Calculated properties

Task: estimate the DFT (r2SCAN) result for a neutral missing P atom (v_P) in Ag3MnP2O8 in P-1 (42-atom cell) (remark: doubtful).
Answer: calculated max. energy gap near E_F 0.523 eV and calculated energy gap between occupied and unoccupied states 0.357 eV

Q: What does DFT (r2SCAN) give for Mg3Zn4O7 in Imm2?
A: The calculated max. energy gap near E_F is 2.138 eV and the calculated energy gap between occupied and unoccupied states is 2.138 eV.

Task: estimate the DFT (r2SCAN) result for Mg3Zn3S4Te2 in P3m1.
Answer: calculated max. energy gap near E_F 0.658 eV and calculated energy gap between occupied and unoccupied states 0.658 eV

Q: What does r2SCAN+D3(BJ) give for LiAgAl2S4 in I-4?
A: The calculated max. energy gap near E_F is 3.356 eV and the calculated energy gap between occupied and unoccupied states is 3.356 eV.

Q: What does hybrid DFT (HSE06) give for Mg substituting for Zn (site 1 of 2) in Cd2Zn3O5 in R-3m (1 in 12)?
A: The calculated max. energy gap near E_F is 1.774 eV and the calculated energy gap between occupied and unoccupied states is 1.774 eV.
Measurements on Cd0.4Zn0.6O (alloy, wurtzite, P63mc) find an optical gap of 2.95 eV (direct, electrodeposited polycrystalline film, optical transmission).

Q: What does DFT (r2SCAN) give for Sb on the Se site (Sb_Se) in silver selenite (Ag2SeO3) in P21/c (1 in 8)?
A: The calculated max. energy gap near E_F is 1.719 eV and the calculated energy gap between occupied and unoccupied states is 0.395 eV.
In the lab, undoped Ag2SeO3 (P21/c) shows a band gap of 3.72 eV (powder, diffuse reflectance).

Task: estimate the hybrid DFT (HSE06) result for Au on the Zn site (Au_Zn) in wurtzite zinc oxide in P63mc (1 in 18) (remark: doubtful).
Answer: calculated max. energy gap near E_F 1.214 eV
Experimentally, undoped ZnO (wurtzite, P63mc) has a band gap of 3.37 eV.

Task: estimate the hybrid DFT (HSE06) result for a neutral missing Zr atom (v_Zr) in Zr2TiGeO8 in C222 (48-atom cell).
Answer: calculated max. energy gap near E_F 1.644 eV, calculated energy gap between occupied and unoccupied states 1.294 eV, net spin magnetization integrated over the cell 4 μB and maximum site-projected spin moment 0.662 μB

Q: What does DFT (r2SCAN) give for Br on the Se site (Br_Se) in Cd7S5Se2 in I-4m2 (1 in 4)?
A: The calculated max. energy gap near E_F is 1.174 eV and the calculated energy gap between occupied and unoccupied states is 0.000 eV.

Task: estimate the DD-r2SCANH result for Ge substituting for Sn in Pb2SnBr6 in R-3m (1 in 4).
Answer: calculated max. energy gap near E_F 3.549 eV and calculated energy gap between occupied and unoccupied states 3.549 eV

Q: What does GW (G0W0@r2SCAN) give for F on the O site (F_O) in Cs2IrOCl5 in Cmcm (1 in 4) (remark: doubtful)?
A: The calculated max. energy gap near E_F is 2.286 eV.

Task: estimate the vdW-DF2 result for Cu on the Ga site (Cu_Ga) (site 2 of 2) in CaGa4O7 in C2/c (1 in 8) (remark: doubtful).
Answer: calculated max. energy gap near E_F 1.683 eV

Q: What does hybrid DFT (HSE06) give for Cd on the Tl site (Cd_Tl) in LuTlS2 in R-3m (1 in 7)?
A: The calculated max. energy gap near E_F is 0.504 eV, the calculated energy gap between occupied and unoccupied states is 0.278 eV, the net spin magnetization integrated over the cell is 1 μB and the maximum site-projected spin moment is 0.313 μB.

Q: What does DD-r2SCANH give for a neutral missing Cl atom (v_Cl) in KCdBiCl6 in P312 (27-atom cell) (remark: doubtful)?
A: The calculated max. energy gap near E_F is 3.690 eV.

Task: estimate the DFT (PBEsol) result for ordered Hg0.25Zn0.75O in Pmn21.
Answer: calculated max. energy gap near E_F 0.662 eV and calculated energy gap between occupied and unoccupied states 0.000 eV

Task: estimate the HSE12 result for Bi2Se3O10 in C2/c.
Answer: calculated max. energy gap near E_F 5.539 eV and calculated energy gap between occupied and unoccupied states 5.539 eV

Q: What does hybrid DFT (HSE06) give for Al on the Zn site (Al_Zn) (site 1 of 4) in Zn6SeTe5 in Pmm2 (1 in 12)?
A: The calculated max. energy gap near E_F is 1.608 eV and the calculated energy gap between occupied and unoccupied states is 0.000 eV.

Q: What does TPSSh give for neutral antisite Te on the Ti sublattice (Te_Ti) in TlCuTiTe3 in P-1 (36-atom cell) (remark: doubtful)?
A: The calculated max. energy gap near E_F is 0.532 eV and the calculated energy gap between occupied and unoccupied states is 0.532 eV.

Task: estimate the hybrid DFT (HSE06) result for Ge on the Sb site (Ge_Sb) (site 3 of 3) in Ga7As2Sb5 in I-4m2 (1 in 10).
Answer: calculated max. energy gap near E_F 0.595 eV and calculated energy gap between occupied and unoccupied states 0.000 eV

Q: What does DD-RSH-CAM give for a neutral Li interstitial in Ba3Ti2MnO9 in P-3m1 (45-atom cell) (remark: doubtful)?
A: The calculated max. energy gap near E_F is 3.518 eV.

Q: What does HSE12s give for Na substituting for Ti in Ruddlesden-Popper Sr2TiO4 in I4/mmm (1 in 5)?
A: The calculated max. energy gap near E_F is 2.447 eV, the calculated energy gap between occupied and unoccupied states is 0.000 eV, the net spin magnetization integrated over the cell is 3 μB and the maximum site-projected spin moment is 0.889 μB.
Measurements on undoped Sr2TiO4 (I4/mmm) find a band gap of 3.25 eV (powder, photoelectrochemical photocurrent spectrum).

Q: What does r2SCAN0 give for Te on the S site (Te_S) (site 2 of 3) in La3CuSiS7 in P63 (1 in 14)?
A: The calculated max. energy gap near E_F is 3.374 eV and the calculated energy gap between occupied and unoccupied states is 3.374 eV.

Task: estimate the DFT (r2SCAN) result for MgAl2Se4 in I-42m.
Answer: calculated max. energy gap near E_F 2.686 eV and calculated energy gap between occupied and unoccupied states 2.686 eV

Q: What does HSE06+D3(BJ) give for Hg on the Ag site (Hg_Ag) in silver tricyanomethanide (AgC4N3) in Ima2 (1 in 4) (remark: doubtful: a hybrid seldom loses a moment, so this one has probably kept a false state from its start)?
A: The calculated max. energy gap near E_F is 2.516 eV, the calculated energy gap between occupied and unoccupied states is 0.000 eV, the net spin magnetization integrated over the cell is 0.000 μB and the maximum site-projected spin moment is 0.000 μB.